zinc blende indium monoarsenide by B3LYP -> volume 29.9 Å³ per atom; vs experiment: volume 27.79 Å³/atom (diffraction)
scheelite strontium tungsten oxide by HSEsol -> volume 14.2 Å³ per atom
CaZn2 (Imma) by PBEsol, at 300 K with vibrations, on the crystal relaxed again in that -> volume 20.5 Å³ per atom
hexagonal niobium diboride by optB86b-vdW -> volume 9.2 Å³ per atom